Computed values

formula & symmetry & theory & remark & volume [Å³ per atom] & observed \\
\hline
monoclinic PbCrO$_4$ & - & PBE+D3 & D3 may have made this false & 14.9 & volume = 14.67 Å³/atom (diffraction) \\
alpha-BiB$_3$O$_6$ & - & optB88-vdW & - & 11.3 & volume = 11.13 Å³/atom (diffraction) \\
Fe4O5 & Cmcm & revTPSS & - & 9.7 & volume = 9.94 Å³/atom (diffraction) \\
perite (PbBiO$_2$Cl) & - & AM05 & - & 19.6 & volume = 19.49 Å³/atom (diffraction) \\
Ba(IO3)2·H2O & C2/c & r2SCAN0 & - & 14.8 & volume = 14.91 Å³/atom (diffraction) \\
Cu2 Y1 & Imma, #74 & MACE-MPA-0 (a learned potential that was trained on PBE), at its own relaxed structure and not DFT's & - & 18.2 & volume = 18.07 Å³/atom (diffraction) \\
AlB2-type HfB2 & P6/mmm & DFT (PBE) & - & 10.0 & volume = 9.90 Å³/atom (diffraction) \\
Ga2 Mg1 S4 & C2/c, #15 & revPBE & - & 22.6 & volume = 20.81 Å³/atom (diffraction) \\
Cr2 O4 Si1 & Fddd, #70 & r2SCANh & - & 10.9 & volume = 10.89 Å³/atom (diffraction) \\
FeSi-type RuGe & - & DFT (PBE) & - & 14.6 & - \\
B2 YRh & Pm-3m & DFT (PBE) & - & 20.2 & volume = 19.77 Å³/atom (diffraction) \\
corundum-type Mg4Ta2O9 & P-3c1 & r2SCAN+D4 & - & 10.7 & volume = 10.82 Å³/atom (diffraction) \\
La1 O4 P1 & P2$_1$/c, #14 & PBE+D3 & - & 12.9 & volume = 12.74 Å³/atom (diffraction) \\
YAB (YAl$_3$(BO$_3$)$_4$) & - & SCAN & - & 8.9 & volume = 9.02 Å³/atom (diffraction) \\
Cl5 Hg7 In1 S6 & P-1, #2 & RPBE & it relaxed far from the starting structure & 42.8 & volume = 25.02 Å³/atom (293 K, diffraction) \\
H3 K1 O6 Se2 & Pbcn, #60 & BEEF-vdW & - & 15.1 & - \\
blue vitriol (CuSO$_4$·5H$_2$O) & - & DFT (PBE) & - & 9.2 & volume = 8.55 Å³/atom (295 K, diffraction) \\
tetragonal CdP$_2$ & - & DFT (PBEsol) & - & 22.8 & volume = 23.04 Å³/atom (diffraction) \\
orthorhombic CrAs & - & MS2 & - & 16.2 & volume = 15.57 Å³/atom (diffraction) \\
Mg7Si4O14(OH)2 & C2 & r2SCAN+D3 & - & 9.2 & Mg7Si4O14(OH)2 (Pmma): volume = 9.28 Å³/atom (diffraction) \\
Co1 Li3 Mn1 Ni1 O6 & C2, #5 & B3LYP & - & 8.6 & - \\
Ag2GeS3 & Cmc21 & BLYP & - & 24.8 & volume = 22.06 Å³/atom (diffraction) \\
RbAuI3 & C2/m & hybrid DFT (HSE06) & - & 44.8 & volume = 40.85 Å³/atom (295 K, diffraction) \\
Ag1 Hf1 & P4/nmm, #129 & MACE-MPA-0 (a learned potential that was trained on PBE), at its own relaxed structure and not DFT's & - & 19.4 & - \\
Ba2 In1 Se5 Sm1 & Cmc2$_1$, #36 & vdW-DF-cx & - & 29.4 & volume = 29.67 Å³/atom (153 K, diffraction) \\
Heusler Ni$_2$TaAl & - & optB88-vdW & - & 13.3 & - \\
RbTbSe2 & R-3m & BLYP & - & 33.1 & volume = 30.37 Å³/atom (153 K, diffraction) \\
scheelite-type SrMoO$_4$ & I4$_1$/a, #88 & BEEF-vdW & - & 15.5 & volume = 14.59 Å³/atom (diffraction) \\
C2 Ca1 & I4/mmm, #139 & SCAN & - & 15.8 & C2 Ca1 (P-1): volume = 16.32 Å³/atom (diffraction) \\
hexagonal close-packed Zn & - & PBE+D3 & - & 14.2 & volume = 15.21 Å³/atom (diffraction) \\
GaMo4S8 & F-43m & r2SCAN+rVV10 & - & 17.8 & volume = 17.77 Å³/atom (diffraction) \\
Mn3 Sn1 & P6$_3$/mmc, #194 & vdW-DF2 & - & 15.5 & volume = 15.77 Å³/atom (diffraction) \\